Computed values

r2SCAN0 gives pyrite-type osmium ditelluride a computed band gap E<sub>g</sub> of 1.4 eV.

Experimentally, Y2O3 (Ia-3) has a = 10.6 Å. r2SCAN+D3 predicts that cubic yttrium(III) oxide has a unit cell dimension a of 10.583 Å.

In the lab, In2O3 (Ia-3) shows a bulk modulus of 184 GPa (powder, synchrotron XRD in diamond anvil cell at room temperature). PBE gives cubic indium sesquioxide a bulk modulus B<sub>0</sub> of 143 GPa.

As measured, CuZn (Pm-3m) has a bulk modulus of 116.2 GPa (from measured elastic constants). r2SCAN, Reuss's bound at 300 K predicts that β-brass (CuZn) (Pm-3m) has a bulk modulus B<sub>0</sub> of 124 GPa.

r2SCANh gives spinel Mn ferrite (Fd-3m) a rigidity modulus μ of the isotropic aggregate of 66.6 GPa, an isotropic Young's modulus of 178 GPa, a Poisson coefficient ν in the isotropic approximation of 0.334, an elastic constant C<sub>11</sub> of 237 GPa, an elastic constant C<sub>12</sub> of 149 GPa and an elastic constant C<sub>13</sub> of 149 GPa.

In the lab, Bi2O3 (P21/c) shows a formation enthalpy of -137.1 kcal/mol (291 K). PET-OMat (a learned potential that was trained on PBE), at its own relaxed structure and not DFT's predicts that alpha-bismuth trioxide (P2<sub>1</sub>/c) has a ΔH<sub>f</sub> of -1.2 eV per atom.

As measured, Tb4GaSbS9 (Aea2) has a band gap of 2.44 eV (orthorhombic). r2SCAN0 predicts that Tb<sub>4</sub>GaSbS<sub>9</sub> (Aea2) (remark: 4f levels left out) has a computed band gap E<sub>g</sub> of 4.1 eV.

PBEsol gives α-iron tetraphosphide (P2<sub>1</sub>/c) a unit cell dimension a of 4.569 Å, a unit-cell edge length b of 13.553 Å, a c lattice constant of 6.942 Å and an angle between the a and c axes of 101.48 deg.

r2SCAN0 predicts that Sr2(VO)3(SeO3)5 (Pnma) (remark: in its own antiferromagnetic order) has a total magnetic moment per atom of 0.0 μ_B/atom.

When CaF2 (Fm-3m) is measured, the volume is 13.59 Å³/atom (diffraction). AFQMC gives α-calcium fluoride (structure from r2SCAN relaxation) (remark: in a supercell of 6 atoms, carried to the infinite crystal by the RPA) a volume of 14 A^3/atom.

Experimentally, TiB (Pnma) has a = 6.12, b = 3.06, c = 4.56 Å (diffraction, on the paper's own axes). optB88-vdW gives TiB (Pnma) a unit cell dimension a of 6.114 Å, a unit-cell edge length b of 3.049 Å and a c lattice constant of 4.561 Å.

Experimentally, Gd (P63/mmc) has a saturation moment per atom of 7.55 μB (0 K). HSE06+D3 gives hcp gadolinium metal a total magnetic moment per atom of 7.9 μ_B/atom.